Computed values

| crystal | space group | system | method | volume [Å³ per atom] | lab value |
|---|---|---|---|---|---|
| CaAlNi4 | F-43m | - | LAK | 14.0 | - |
| Ti4C3N | Pm-3m | - | PBEsol | 9.7 | - |
| Be3P2 | P6_3/mmc | - | r2SCAN+D4 | 13.5 | - |
| AlNb | Cmcm | - | r2SCAN | 16.9 | - |
| GeSc2Te4 | R-3m | +0.5% (0001) biaxial strain | LDA | 27.7 | - |
| Si2C3 | I-4m2 | at p = 10 GPa | SCAN | 9.0 | - |
| MgGeS3 | R-3 | - | PBEsol | 18.8 | - |
| WLu6O12 | R-3 | - | r2SCAN | 12.8 | - |
| Mo2TaSiC4 | P3m1 | - | optB86b-vdW | 12.3 | - |
| Al2In4NSbAs4 | Pm | uniaxially strained by +1% along [100] | r2SCAN | 25.1 | - |
| Al2MgTe4 | R-3m | - | r2SCAN+D3(BJ) | 30.8 | - |
| ZnAl2Ba3 | P4/mmm | - | r2SCAN+D4 | 34.9 | - |
| PbRaTeO6 | P312 | - | PET-MAD-S 1.6 (machine-learned potential) | 17.2 | - |
| MgSiO3 post-perovskite | Cmcm | uniaxially strained by +2% along [010] | SCAN+rVV10 | 8.2 | unstrained MgSiO3 (Pbca): volume = 10.42 Å³/atom (diffraction) |
| NaHTe | P21/m | - | LDA | 21.6 | - |
| Al4NiPtRh2 | R-3m | - | HSEsol | 12.9 | - |